LDA run on PdTa2S6 (C2/m), two-dimensional structure, 2 layers finished: work function φ = 5.78 eV
PBEsol run on (110)-oriented Si-I surface, 7.7 Å film, hydrogen-capped finished: nucleus-to-nucleus film thickness excluding hydrogen atoms = 5.725 Å, shortest distance between non-H atoms = 2.341 Å
PBE+D3 run on elpasolite (AlNaK2F6), neutral V_Al, 40-atom cell, from the pure elements (remark: doubtful: it includes the strain energy of another functional's geometry) finished: E_f = 16.87 eV
PBEsol run on (110)-oriented L10-ordered GaMn surface, 13.4 Å film finished: electronic DOS in a window of about ±0.2 eV centered on the Fermi energy = 0.622 states/eV per atom, spin polarization P close to the Fermi level = -22.08 %, maximum local spin moment = 3.247 Bohr magnetons
PBE run on Sn3Ge2Si (P3m1) finished: electronic DOS in a window of about ±0.4 eV centered on the Fermi energy = 0.138 states/eV per atom
HSEsol run on orthorhombic GeSe finished: calculated largest energy gap near the Fermi level = 1.385 eV, calculated HOMO-LUMO gap = 1.385 eV [expt.: band gap = 1.13 eV (single crystal, room-temperature absorption)]
BLYP run on (110)-oriented Lu2Si2O7 surface (C2/m), 5.3 Å film finished: calculated lowest direct bandgap = 3.498 eV [expt.: bulk Lu2Si2O7 (C2/m): optical gap = 7.15 eV (10 K, exciton peak in synchrotron VUV luminescence excitation)]
PBE run on ZrPtSe4, sheet (remark: doubtful: the gap is so narrow that the bands may be crossed or inverted) finished: calculated E_g = 0.13 eV